crystal  space group  case  method  remark  volume [Å³/atom]  experiment
Fe3C2  Cmcm, no. 63  -  SevenNet-l3i5 (machine-learned potential)  -  8.6  -
Cs2CuAuCl2Br4  I4/mmm, no. 139  -2% axial strain in the [100] direction  GGA-PBEsol  -  30.0  -
Nb3Ru  Cmcm, no. 63  biaxially strained by +3% in the (001) plane  GGA-PBEsol  -  16.8  -
ordered Mg0.4Zn0.6S  Imm2, no. 44  -0.5% axial strain in the [010] direction  r²SCAN  -  20.7  -
CsCl-type FeAl  -  -  GGA-PBEsol  -  11.5  volume = 12.32 Å³/atom (diffraction)
LuPb  I41/amd  -  LDA  -  24.8  -
Hf3TaAl2C2  P-3m1, no. 164  P-3m1 chemical order, 0% hetero-pairs  PET-OMAD-S (machine-learned potential)  -  15.7  -
Li3NbS2Se2  Cmm2  -0.8% biaxial strain in the (100) plane  GGA-PBEsol  -  28.1  -
TaCo  Pm-3m, no. 221  biaxially strained by -3% in the (001) plane  EAM (force field)  not the ground state  14.2  -
AuScSe2  P3m1, no. 156  -  r²SCAN  -  23.6  -
Sr2PdLiAs2  Amm2, no. 38  -  GGA-PBEsol  -  23.0  -
Co3Rh5  P4/mmm  -  GGA-PBEsol  -  12.4  -
Ba2CuPd3Zn4  C222, no. 21  +2% axial strain in the [100] direction  PET-OMAD-S (machine-learned potential)  -  20.2  -
VTi2Si3C6  P3m1, no. 156  -  r²SCAN  -  11.5  -
CaRhCoSnSi  Imm2, no. 44  -  GGA-PBEsol  -  17.8  -
Ir2CoPt  P4mm, no. 99  parallel (FM) spin order  rVV10  -  14.3  -